r2SCAN+rVV10 gives Mg2Os(CN)6 [No. 162] a static permittivity of 6.

r²SCAN gives K3WO3(PO4) [No. 156] a net moment of 0.0 μB/atom.

r²SCAN gives Nowotny–Juza LiZnAs a volume of 17 Å³/atom.

HSE06 gives BPS4 [No. 23] a calculated least direct gap of 3.15 eV. Experiment gives BPS4 (alloy, Ibam) a band gap of 3.3 eV (UV-vis-NIR spectroscopy).